1. ordered In0.2Al0.8N (space group R-3m), under an applied pressure of 4 GPa: PET-MAD-S 1.6+D3(BJ) (machine-learned potential) mean lattice thermal conductivity at 300 K 17.56 W/(m K), lattice thermal conductivity across the c axis at 300 K 19.79 W/(m K), lattice thermal conductivity along the c axis at 300 K 13.09 W/(m K), mean lattice thermal conductivity at 300 K with a single isotope of each element 17.57 W/(m K)
2. B8 BaO: DFT (r2SCAN) mean lattice thermal conductivity at 300 K 4.714 W/(m K), lattice thermal conductivity across the c axis at 300 K 4.438 W/(m K), mean lattice thermal conductivity at 300 K with a single isotope of each element 4.726 W/(m K) [experiment: BaO (Fm-3m): thermal conductivity 3 W/(m K) (300 K, experimental value quoted from Landolt-Börnstein), thermal conductivity 2.3 W/(m K) (300 K)]
3. HfSiO4 (space group I41/amd), uniaxial [110] strain of -1%: PET-MAD-S 1.6 (machine-learned potential) mean lattice thermal conductivity at 300 K 21.21 W/(m K), lattice thermal conductivity across the c axis at 300 K 19.58 W/(m K), lattice thermal conductivity along the c axis at 300 K 24.46 W/(m K), mean lattice thermal conductivity at 300 K with a single isotope of each element 21.38 W/(m K) [experiment: unstrained HfSiO4 (I41/amd): thermal conductivity 11 W/(m K) (polycrystal, 295 K), thermal conductivity 13.3 W/(m K) (polycrystal, 97.6% dense, 303 K, laser flash and hot disk)]
4. InAl2P2Sb (space group P3m1): DFT (r2SCAN) (remark: doubtful) mean lattice thermal conductivity at 300 K 13.34 W/(m K), lattice thermal conductivity across the c axis at 300 K 17.24 W/(m K), lattice thermal conductivity along the c axis at 300 K 5.549 W/(m K), mean lattice thermal conductivity at 300 K with a single isotope of each element 13.37 W/(m K)
5. B3As2Bi (space group P3m1): PET-OMat-S (machine-learned potential) mean lattice thermal conductivity at 300 K 108.9 W/(m K), lattice thermal conductivity across the c axis at 300 K 143.6 W/(m K), lattice thermal conductivity along the c axis at 300 K 39.45 W/(m K), mean lattice thermal conductivity at 300 K with a single isotope of each element 112.0 W/(m K)
6. MgZnO2 (space group Pmmn), +3% biaxial strain in the (100) plane: PET-MAD-S 1.6 (machine-learned potential) mean lattice thermal conductivity at 300 K 6.918 W/(m K), mean lattice thermal conductivity at 300 K with a single isotope of each element 6.989 W/(m K)
7. Be5Se2Te3 (space group I-4m2), at 12 GPa: PET-OMat-S (machine-learned potential) mean lattice thermal conductivity at 300 K 45.45 W/(m K), lattice thermal conductivity across the c axis at 300 K 52.84 W/(m K), mean lattice thermal conductivity at 300 K with a single isotope of each element 56.26 W/(m K)
8. ordered Cd0.2Hg0.8Te (space group Imm2): DFT (PBEsol) (remark: doubtful) mean lattice thermal conductivity at 300 K 1.380 W/(m K), mean lattice thermal conductivity at 300 K with a single isotope of each element 1.383 W/(m K)